Calculated properties

Compound	Space group	Case	experiment	Theory	Remark	Result
Pt	-	-	bulk modulus = 282.7 GPa (fcc, 298 K, derived from single-crystal elastic constants)	EAM (force field)	-	B_0 281 GPa
hexagonal MgCsCl3	P63/mmc	-	a = 7.26, c = 6.18 Å (single crystal, single-crystal X-ray diffraction), density = 3.09 g/cm³ (hexagonal, CsNiCl3 type, single crystal, X-ray density)	GGA-PBEsol	-	cell parameter a 7.199 angstrom; c 6.141 angstrom; ρ 3.176 g/cm3; average nearest-neighbor distance ⟨d_NN⟩ 2.712 angstrom; shortest nearest-neighbor distance 2.490 angstrom
monoclinic Mg2Cs2BrCl2I3	Pm	-	-	GGA-PBEsol	-	formation energy per atom -1.7 eV/atom
trigonal SnHfS3Se	P3m1	Vac_S⁰ (site 2 of 3), 24-atom simulation cell, with respect to the elemental phases	-	GGA-PBE	doubtful: it includes the strain energy of another functional's geometry	defect formation energy 3.8 eV
rhombohedral BiSbSe3	R3m	freestanding sheet, 1 monolayer	-	PBE+D3(BJ)	-	energy of cleavage 0.4 J m-2
trigonal AlInNSb	P3m1	-	-	GGA-PBEsol	-	atomic volume 21 Å^3/atom
monoclinic Mo2W2Se5Te3	Cm	-	-	rev-vdW-DF2	-	cell parameter a 27.67 angstrom; cell parameter along the b axis 3.389 angstrom; c 5.853 angstrom
tetragonal Sn2Hg2PbS5	I4/mmm	-	-	GGA-PBE	doubtful: the cell's symmetry or starting geometry may have kept it from a lower structure	formation energy per atom -0.3 eV/atom
rhombohedral Al4In3YO12	R3	-	-	MACE-MPA-0 (machine-learned potential)	-	formation energy per atom -2.6 eV/atom
trigonal Pr2O3	P-3m1	(0001) slab, 5.9-Å-thick slab	-	GGA-PBEsol	-	spin polarization ratio near the Fermi energy 100 %; highest spin moment of any atom 1.882 Bohr magnetons
trigonal Si3CGe2	P3m1	Vac_C⁰ (4-fold site), 36-atom simulation cell, with respect to the elemental phases	-	SevenNet-l3i5 (machine-learned potential)	-	defect formation energy -2.3 eV
trigonal TaSiC2	P3m1	Bi_Si (site 3 of 3), substituted fraction x = 1/9	-	GGA-PBE	-	cell parameter a 3.254 angstrom; c 16.74 angstrom; average distance from the dopant site to its 4 nearest neighbors 2.300 angstrom; volumetric strain based on volume per atom 3.158 %
WMoTe2SSe	P1	-	-	r2SCAN+D3(BJ)	-	calculated maximum bandgap in the neighbourhood of the Fermi energy 0.797 eV; calculated electronic gap between occupied and empty levels 0.797 eV
Mo2Ta2CN3	P3m1	neutral Ta vacancy (next to 6 N), 32-atom cell	-	GGA-PBEsol	-	DOS within ~0.4 eV of E_F 0.423 states/eV per atom
Cr3Fe4	C2/m	(100) surface, 4.1 Å film	-	GGA-PBEsol	doubtful	net magnetization 1.9 μB per atom
rhombohedral ordered Hf0.5Ti0.5C	R-3m	(10-10) slab, 4.6-Å-thick slab	-	r²SCAN	-	DOS within ~0.2 eV of E_F 0.777 states/eV per atom